DFT results

vdW-DF predicts that cubic STO (+2% [001] uniaxial strain) (remark: without LO-TO splitting) has a top zone-centre optical mode of 500 1/cm. As measured, unstrained SrTiO3 (cubic perovskite, Pm-3m) has a highest zone-centre phonon of 544 cm⁻¹ (single crystal, 300 K, infrared ellipsometry).

PBE predicts that ZrGeSi2O8 [P3] (P = 2 GPa) has a CBM effective mass of 0.71 m₀.

PBE+D3 gives SnSSe [P63mc] a lowest q = 0 optical phonon frequency ν_opt (minus sign if imaginary) of 23.15 1/cm.

AM05 predicts that Mg2CdZnO4 [P4mm] (remark: doubtful: it includes the strain energy of another functional's geometry) has an enthalpy of formation of -1.92 eV atom⁻¹.

PBEsol gives hafnium germanate [Pmn21] ((001)-plane biaxial strain: +0.8%) a strain energy of 0.682 meV atom⁻¹ and an avg. in-plane stress (+ = tension) of 0.865 GPa.

PBE predicts that CdZn3S2Te2 [Cmm2] has a cell volume per atom of 26.3 Å³ per atom.

PBEsol gives a freestanding sheet of manganese phosphorus triselenide a vacuum work function of 4.45 eV.

PW91 predicts that ordered PtGe0.25Si0.75 [Pm] ((010)-plane biaxial strain: +1%) has a calculated bandgap of 0.00 eV.